{"formula": "C", "sg": "Fd-3m", "case": "-1% uniaxial strain along [001]", "xc": "vdW-DF-cx", "atomic volume [Å^3/atom]": 5.7, "experiment": "unstrained C (Fd-3m): volume = 5.67 Å³/atom (diffraction)"}